First-principles data

According to PBEsol, CsGeO$_6$I [P312] has an arithmetic mean of the Voigt and Reuss shear moduli of 26.87 GPa, an E$_{VRH}$ of 69.80 GPa, a single-crystal elastic constant C11 of 160.5 GPa, a single-crystal elastic constant C12 of 70.69 GPa and a single-crystal elastic constant C13 of 18.32 GPa.

At the SevenNet-l3i5 (machine-learned potential) level, Rb$_2$AuI [Fm$\bar{3}$m] shows an arithmetic mean of the Voigt and Reuss shear moduli of 4.04 GPa, an E$_{VRH}$ of 11.07 GPa, a single-crystal elastic constant C11 of 25.38 GPa, a single-crystal elastic constant C12 of 8.77 GPa, a single-crystal elastic constant C44 of 2.38 GPa and a VRH Poisson's ratio of 0.371.

At the PBEsol level, Na2CsNbO4 [I-42m] shows an arithmetic mean of the Voigt and Reuss shear moduli of 18.29 GPa, an E$_{VRH}$ of 47.68 GPa, a single-crystal elastic constant C11 of 82.82 GPa, a single-crystal elastic constant C12 of 30.57 GPa and a single-crystal elastic constant C13 of 25.13 GPa.

According to PBEsol, CsKZrF$_6$ [P312] has an arithmetic mean of the Voigt and Reuss shear moduli of 6.75 GPa, an E$_{VRH}$ of 17.78 GPa, a VRH Poisson's ratio of 0.316, a speed of sound (longitudinal, polycrystalline) of 2.878 km/s and a S-wave velocity of the polycrystalline material of 1.493 km/s.

At the PET-OMAD-S (machine-learned potential) level, HfTaNbSi$_6$ [P2] shows an arithmetic mean of the Voigt and Reuss shear moduli of 112.8 GPa, an E$_{VRH}$ of 273.3 GPa, a VRH Poisson's ratio of 0.212, a speed of sound (longitudinal, polycrystalline) of 6.314 km/s, a S-wave velocity of the polycrystalline material of 3.817 km/s and a Debye temperature derived from elastic moduli of 511.6 K.

At the MACE-MPA-0 (machine-learned potential) level, Ca$_3$GaO [Pm$\bar{3}$m] shows an arithmetic mean of the Voigt and Reuss shear moduli of 30.84 GPa, an E$_{VRH}$ of 77.53 GPa, a single-crystal elastic constant C11 of 76.94 GPa, a single-crystal elastic constant C12 of 41.31 GPa, a single-crystal elastic constant C44 of 44.53 GPa and a VRH Poisson's ratio of 0.257.

According to SevenNet-l3i5 (machine-learned potential), CsBiF$_4$ [P4/mmm] has an arithmetic mean of the Voigt and Reuss shear moduli of 25.22 GPa, an E$_{VRH}$ of 65.41 GPa, a single-crystal elastic constant C11 of 104.5 GPa, a single-crystal elastic constant C12 of 34.80 GPa, a single-crystal elastic constant C13 of 25.67 GPa and a single-crystal elastic constant C33 of 102.0 GPa.

According to MACE-MPA-0 (machine-learned potential), K2AcLaSe4 [P2/m] has an arithmetic mean of the Voigt and Reuss shear moduli of 17.51 GPa, an E$_{VRH}$ of 44.03 GPa, a VRH Poisson's ratio of 0.257, a speed of sound (longitudinal, polycrystalline) of 3.406 km/s, a S-wave velocity of the polycrystalline material of 1.947 km/s and a Debye temperature derived from elastic moduli of 198.5 K.

According to PET-OMAD-S (machine-learned potential), monoclinic hafnium(IV) oxide [P2$_1$/c] (under 2 GPa) has an arithmetic mean of the Voigt and Reuss shear moduli of 104.2 GPa, an E$_{VRH}$ of 262.6 GPa, a VRH Poisson's ratio of 0.260, a speed of sound (longitudinal, polycrystalline) of 5.547 km/s, a S-wave velocity of the polycrystalline material of 3.160 km/s and a Debye temperature derived from elastic moduli of 467.9 K. As measured, HfO2 (P21/c) at ambient pressure has a shear modulus of 109.2 GPa (powder, sonic resonance at room temperature) and a Debye temperature of 484 K (polycrystal, from elastic constants, from sonic-resonance elastic moduli). As measured, HfO2 (monoclinic, P21/c) at ambient pressure has a Young's modulus of 240 GPa (298 K). As measured, HfO2 (phase not stated) at ambient pressure has a Poisson's ratio of 0.25 (bulk value).

At the PET-MAD-S 1.6+D3(BJ) (machine-learned potential) level, In3Ga2Al2As7 [I-4m2] shows an arithmetic mean of the Voigt and Reuss shear moduli of 33.46 GPa, an E$_{VRH}$ of 85.46 GPa, a single-crystal elastic constant C11 of 114.8 GPa, a single-crystal elastic constant C12 of 27.06 GPa, a single-crystal elastic constant C13 of 49.00 GPa and a single-crystal elastic constant C33 of 95.22 GPa.

At the PBEsol level, CsRbH$_2$Br$_4$ [I422] shows an arithmetic mean of the Voigt and Reuss shear moduli of 5.27 GPa, an E$_{VRH}$ of 13.69 GPa, a single-crystal elastic constant C11 of 18.57 GPa, a single-crystal elastic constant C12 of 11.03 GPa and a single-crystal elastic constant C13 of 7.48 GPa.

At the PET-OMAD-S (machine-learned potential) level, Cu$_2$GaAlO$_4$ [Pmma] shows an arithmetic mean of the Voigt and Reuss shear moduli of 69.27 GPa, an E$_{VRH}$ of 183.0 GPa, a VRH Poisson's ratio of 0.321, a speed of sound (longitudinal, polycrystalline) of 6.769 km/s, a S-wave velocity of the polycrystalline material of 3.477 km/s and a Debye temperature derived from elastic moduli of 530.7 K.